cubic Cu3AsSe4 [P-43m] by r2SCAN -> energy of formation -0.19 eV per atom [expt.: Cu3AsSe4 (I-42m): formation enthalpy -146.3 kJ/mol (powder, 298 K, EMF)]
Mn2SSe2, isolated sheet, two layers, parallel, Se over Se by r2SCAN -> density of states within about 0.2 eV of the Fermi level 0.265 states/eV per atom, spin polarisation near the Fermi level 99.99 %, largest spin moment on one atom 4.018 μB
monoclinic BaLiAgGa [P2/m], 1 + 1 superlattice by r2SCAN -> density of states within about 0.4 eV of the Fermi level 0.558 states/eV per atom
SnAt2, isolated sheet, two layers, turned 180°, At over At by rVV10 -> binding energy of the two layers 0.185 J/m²
Pb4SSeTe2 [R-3m] by GW (G0W0@r²SCAN) -> calculated band gap 1.03 eV
CuPtAl3 [P2/m], 1 + 1 superlattice by PBEsol -> energy of formation -0.60 eV per atom
hexagonal SrMgPH [P-6m2] by LDA (remark: doubtful: the cell's symmetry or starting geometry may have kept it from a lower structure) -> calculated band gap 1.32 eV
tetragonal Zr2Rh [I4/mmm] by RPA@PBEsol (remark: doubtful: it includes the strain energy of another functional's geometry) -> energy of formation -0.57 eV per atom
monoclinic SrCaVO3 [P2/m], 1 + 1 superlattice by mTASK (remark: not the ground state) -> largest spin moment on one atom 2.781 μB
orthorhombic TaNbN2 [Pmm2], 1 + 1 superlattice by SCAN+rVV10 -> density of states within about 0.4 eV of the Fermi level 0.125 states/eV per atom
YGaSiGe [P4/mmm], 1 + 1 superlattice by HSE06 -> density of states within about 0.4 eV of the Fermi level 0.338 states/eV per atom
B2 VRu by RPA@r²SCAN -> energy of formation -0.29 eV per atom
monoclinic W4B3C3 [C2/m], 2 + 2 superlattice by r2SCAN -> energy of formation 0.29 eV per atom
Hf2CuPd [P21/m], 4 + 4 superlattice by r2SCAN -> energy of formation -0.41 eV per atom
Hf2Zr2FeCoNi2 [Amm2], 1 + 1 superlattice by r2SCAN -> calculated band gap 0.00 eV
tetragonal SrMg2CuIn [I4mm] by r2SCAN (remark: doubtful: it includes the strain energy of another functional's geometry) -> energy of formation -0.20 eV per atom
tetragonal Cr2Ru2Fe2InGa [P-4m2], 1 + 1 superlattice by r2SCAN (remark: doubtful) -> energy of formation 0.18 eV per atom
hexagonal Ru3Ir [P63/mmc] by r2SCAN -> volume 13.7 Å³ per atom
chalcopyrite silver indium sulfide [I-42d] by HSE06 -> lattice constant a 5.913 Å, lattice constant c 11.35 Å, density 4.801 g/cm³, mean distance to the nearest neighbour 2.501 Å, mean distance from In to its 4 nearest neighbours 2.475 Å [expt.: a = 5.82 Å (chalcopyrite, 300 K), density 5 g/cm³ (chalcopyrite, X-ray)]
cubic CdCoNiIn [F-43m] by r2SCAN (remark: not the ground state; doubtful) -> volume 15.3 Å³ per atom
A-type yttrium oxide [P-3m1] by BLYP -> shear modulus (Hill average) 38.83 GPa, Young's modulus (Hill average) 105.9 GPa, elastic constant C11 229.3 GPa, elastic constant C12 124.9 GPa, elastic constant C13 85.16 GPa, elastic constant C33 158.9 GPa [expt.: Y2O3 (cubic, Ia-3): shear modulus 65.5 GPa (polycrystal, 298 K, resonance), Young's modulus 179 GPa (ceramic)]
monoclinic CoNi3Al2 [Cm] by OFR2 (remark: doubtful: it includes the strain energy of another functional's geometry) -> energy of formation -0.32 eV per atom
tetragonal ZrTiAl6 [I4mm], 1 + 1 superlattice by PET-OMat-S (machine-learned potential) -> volume 16.6 Å³ per atom
orthorhombic strontium titanate [Amm2] by B3LYP -> calculated band gap 3.69 eV [expt.: SrTiO3 (perovskite, Pm-3m): band gap 3.25 eV (ellipsometry)]
trigonal HfNbSeSTe2 [P3m1], 1 + 1 superlattice by PBEsol+DMFT -> calculated band gap 0.00 eV
cubic TmPdSb [F-43m] by PBEsol -> density of states within about 0.4 eV of the Fermi level 2.523 states/eV per atom, spin polarisation near the Fermi level -83.23 %, largest spin moment on one atom 1.490 μB
hexagonal ZrAuGa [P63/mmc] by PET-OMAD-S (machine-learned potential) -> bulk modulus 127 GPa
orthorhombic CsAuSe [Cmcm] by HSE06 -> calculated band gap 2.60 eV
cubic PtGeSe [P213] by PET-MAD-S 1.6 (machine-learned potential) -> volume 18.6 Å³ per atom [expt.: PtGeSe (Pca21): volume 18.24 Å³/atom (diffraction)]
monoclinic Cd2ZnHgS4 [Pc], 2 + 2 superlattice by PET-OMat-S (machine-learned potential) -> bulk modulus 55 GPa
tetragonal scheelite BiVO4 [I41/a] by LDA+U -> onset of strong absorption (10 per μm) 2.287 eV, reflectance at 589 nm 29.88 %, refractive index at 589 nm 3.411, extinction coefficient at 589 nm 0.043, refractive index at 193 nm 2.332, extinction coefficient at 193 nm 2.194 [expt.: BiVO4 (phase not stated): refractive index 2.45 (single crystal, at 670 nm, mean refractive index)]
orthorhombic ZrTiSi [Pma2], 2 + 2 superlattice by PBEsol -> bulk modulus 130 GPa